Calculated properties

We ran PBEsol on PbHf4GeAs6 in I-42m, no. 121 and found that its bulk modulus is 115 GPa. When GaNaSSe in I212121, no. 24 is calculated with SevenNet-0 (machine-learned potential), the bulk modulus is 29 GPa. When Ga2Au2HfBa in P-6m2, no. 187 is calculated with PBEsol, the bulk modulus is 82 GPa. When AuK2Br2Cl2 in Cmmm, no. 65 is calculated with MACE-MPA-0 (machine-learned potential), the bulk modulus is 12 GPa. We ran HSE06 on CaLa2GeN in P4/mmm and found that its bulk modulus is 73 GPa. We ran PET-MAD-S 1.6+D3(BJ) (machine-learned potential) on ZnCd5SeS3Te2 in Cm, no. 8 and found that its bulk modulus is 53 GPa. When NaLiSeO4 in I-4 is calculated with PBEsol, the bulk modulus is 33 GPa. When AlAuPt2 in P4/mmm, no. 123 is calculated with optB88-vdW, the bulk modulus is 195 GPa. We ran PET-OMAD-S (machine-learned potential) on 2H-copper gallium oxide in P63/mmc, no. 194 and found that its bulk modulus is 162 GPa. In experiments on CuGaO2 (delafossite, R-3m), the bulk modulus is 202 GPa (powder). When AlCo3Zr2 in R-3m, no. 166 is calculated with PET-OMat-S (machine-learned potential), the bulk modulus is 160 GPa. We ran HSE06 on Lu2Al2GaN5 in R-3m and found that its bulk modulus is 222 GPa. We ran PBEsol on Al4In4P3As5 in Cm, no. 8 and found that its bulk modulus is 68 GPa. We ran PET-OMAD-S (machine-learned potential) on Al3In2P3Sb2 in R3m, no. 160 and found that its bulk modulus is 61 GPa. We ran BEEF-vdW on CsRbSe in F-43m and found that its bulk modulus is 12 GPa. We ran HSE06 on SnSi5C2 in Amm2 and found that its bulk modulus is 118 GPa. When SnHfSSe3 in Cm, no. 8 is calculated with rVV10 (remark: doubtful: it relaxed to a cell whose proportions differ from the given one's by over 8%), the bulk modulus is 35 GPa. We ran PET-OMat-S (machine-learned potential) on Ti2VC3 in Immm and found that its bulk modulus is 265 GPa. We ran PET-MAD-S 1.6 (machine-learned potential) on Pt2Nb3Ta5 in Amm2, no. 38 and found that its bulk modulus is 161 GPa. When Hg5S4Se in I4/mmm is calculated with PBEsol, the bulk modulus is 78 GPa. When Zr2Nb2Zn in I4/mmm is calculated with PBEsol, the bulk modulus is 129 GPa. We ran PBEsol on GaSc7N8 in P4/mmm, no. 123 and found that its bulk modulus is 212 GPa. When Ca6Si2O in Fm-3m, no. 225 is calculated with SevenNet-l3i5 (machine-learned potential), the bulk modulus is 44 GPa. When In5As4Sb in I-4 is calculated with PET-OMat-S (machine-learned potential), the bulk modulus is 46 GPa. We ran PBEsol on TlInCl2F4 in C2/m and found that its bulk modulus is 22 GPa.